First-principles data

compound, symmetry, experiment, method, "κL along a at room temperature (BTE, r2SCAN) [W/m·K]", "component of the lattice thermal conductivity tensor along b at room temperature (DFT-r2SCAN, BTE) [W/m·K]", lattice thermal conductivity along [001] at room temperature obtained by solving the BTE with r2SCAN force constants [W/m·K], "MFP below which phonons contribute 50% of κ_lat at room temperature (r²SCAN, BTE) [nm]", "average LTC at room temperature excluding isotope scattering, from r2SCAN Boltzmann transport calculations [W/m·K]", fractional four-phonon contribution to the inverse lifetime of heat-carrying phonons at room temperature from Boltzmann transport theory at the r2SCAN level [%]
ordered Mg0.125Cd0.875Te2, "P-1, #2", -, r2SCAN+rVV10, 0.76, 0.74, 0.75, 34.8, 0.75, 9.9
K6NaGeVO8, "P-1, #2", -, DFT-r2SCAN, 0.71, 0.78, 0.86, 6.1, 0.78, 22.0
ordered PtSe0.5S0.5, "P-4m2, #115", -, DFT-r2SCAN, 51.63, 51.63, 43.84, 222.7, 50.02, 8.8
Ge3N4, "P31c, #159", -, DFT-r2SCAN, 38.62, 38.62, 59.23, 347.7, 49.41, 2.8
BeSeO4, "C222_1, #20", -, r2SCAN+rVV10, 6.59, 6.05, 8.20, 28.6, 6.99, 26.5
ordered In0.5Ga0.5As, "Pna2_1, #33", "In0.5Ga0.5As (alloy, F-43m): thermal conductivity 0.05 W/(cm K), or 5 W/(m K) (polycrystal, lattice part, minimum of the alloy series)", r2SCAN+rVV10, 14.26, 15.17, 14.54, 277.0, 14.72, 10.2
ordered Mg0.4Cd0.2Zn0.4Se, "Imm2, #44", -, r2SCAN+rVV10, 7.97, 4.89, 6.56, 101.6, 6.69, 15.5
Tb4Ga2O9, "P2_1/c, #14", -, DFT-r2SCAN, 2.85, 2.53, 2.50, 52.4, 2.58, 9.0
LaIrO3, "Pnma, #62", -, DFT-r2SCAN, 7.50, 6.00, 6.44, 25.9, 6.68, 5.7
YCuZnAs2, "P3m1, #156", -, DFT-r2SCAN, 4.14, 4.14, 1.50, 31.8, 3.27, 19.2
ZnGa2GeN4, "Pmc2_1, #26", -, DFT-r2SCAN, 72.71, 73.01, 73.18, 436.4, 78.88, 3.3
GaS, "R-3m, #166", "GaS (P63/mmc): thermal conductivity 10 W/(m K) (single crystal, in the basal plane, 295 K, steady-state heat flow)", r2SCAN+rVV10, 33.02, 33.02, 2.70, 97.5, 24.09, 10.8
TlPbTa3TeO10F2, "P2_12_12_1, #19", -, DFT-r2SCAN, 0.65, 0.69, 0.75, 0.6, 0.70, 14.0
BeSiS3, "Pmna, #53", -, DFT-r2SCAN, 11.51, 7.85, 8.32, 68.5, 9.43, 8.7
LaMg2NbN4, "Pnma, #62", -, DFT-r2SCAN, 2.97, 7.19, 5.41, 50.9, 5.26, 5.8
monoclinic Cu2GeS3, "Cc, #9", "thermal conductivity 1.2 W/(m K) (polycrystal, 298 K)", DFT-r2SCAN, 6.18, 5.95, 6.14, 136.5, 6.05, 13.0
BaZn2O3, Immm, -, DFT-r2SCAN, 4.32, 4.01, 3.94, 19.4, 4.11, 7.7
ZnO, -, "thermal conductivity 60 W/(m K) (wurtzite, in the basal plane), thermal conductivity 54 W/(m K) (single crystal, along c, 300 K)", DFT-r2SCAN, 46.57, 46.57, 53.28, 120.3, 54.10, 14.2
HfSnO4, Pmmm, -, DFT-r2SCAN, 22.73, 20.06, 36.54, 51.6, 26.99, 4.6
ordered In0.25Ga0.75S, "P6_3/mmc, #194", -, r2SCAN+rVV10, 14.69, 14.69, 1.65, 152.4, 10.64, 7.0
CaSn4Te5, "I4/mmm, #139", -, r2SCAN+rVV10, 1.84, 1.84, 0.82, 3.2, 1.51, 28.9
Cs8AuTl6In5, "C2/c, #15", -, r2SCAN+rVV10, 0.20, 0.21, 0.21, 20.8, 0.21, 11.5
Mg7Ge2Bi2, "P-4m2, #115", -, DFT-r2SCAN, 2.94, 2.94, 1.18, 20.6, 2.40, 10.5
ordered Mg0.25Hg0.25Cd0.5Se, "I-42m, #121", -, r2SCAN+rVV10, 1.39, 1.39, 1.32, 44.1, 1.38, 37.6